Crystal  Space group  Method  Atomic volume [A^3/atom]  experiment
F1 Nb2 O6 Sb1  #74  r²SCAN+rVV10  14.0  -
NaV3O8  P21/m  r²SCAN+U  12.4  -
K2PdS2 (potassium palladium sulfide)  #71  r²SCAN+rVV10  23.6  -
Pb15WS48 (lead tungsten sulfide)  #1  r²SCAN+rVV10  26.5  -
h-ditungsten trinitride  -  r²SCAN+rVV10  11.1  -
KTiIO6  P312  r²SCAN  15.2  -
stannite Ag2CdSnS4  -  r²SCAN+rVV10  24.2  -
MgSn7Nb8O28 (magnesium tin niobium oxide)  #5  r²SCANh  14.2  -
Mg3Ga2S6 (magnesium gallium sulfide)  #146  r²SCAN  23.0  -
intermetallic RuBe3  #139  r²SCAN  9.3  -
Cr7(PO4)6  P-1  r²SCANh  10.8  -
Ho5In2Te2 (holmium indium telluride)  #64  r²SCAN  27.8  -
intermetallic CaNiAl2  #63  r²SCAN  18.6  -
K16 Na16 O48 Si1 Te15  #143  r²SCAN  18.1  -
K2SrIn7  Cmcm  r²SCAN  30.1  -
LiNdTi2O6 (lithium neodymium titanium oxide)  #26  r²SCAN  11.2  -
LiVF6 (lithium vanadium fluoride)  #12  r²SCAN  12.7  -
intermetallic Ta3Os2  #35  r²SCAN  16.4  -
PdGa  P213  r²SCAN  14.8  volume 14.68 Å³/atom (295 K, diffraction)
As1 O3 Tl1  #148  r²SCAN+rVV10  15.6  -
I1 O4 P1 Sr2  #14  r²SCAN  20.0  -
Cu2MgGeTe4  I-42m  HSEsol  27.7  -
YCu3V4O12 (yttrium copper vanadium oxide)  #204  r²SCAN  9.7  -
ordered Cd0.5Zn0.5O  #166  r²SCAN  15.1  -
BaLa2O4  Pnma  HSE06  17.9  -
ordered Mg0.75Cd0.25Se  #221  r²SCAN+rVV10  21.0  -
Ti2B (titanium boride)  #166  r²SCAN  14.2  -
SrRh3P2 (strontium rhodium phosphide)  #12  PBEsol  15.8  -
CuZnGaSe3 (copper zinc gallium selenide)  #20  r²SCAN+rVV10  21.8  -
titanium diantimonide  #140  r²SCAN+rVV10  21.4  volume 21.42 Å³/atom (293 K, diffraction)
In2AlP3  I-4m2  HSE06  23.8  -
Co1 H1 Si1 Zr1  #129  r²SCAN  11.5  -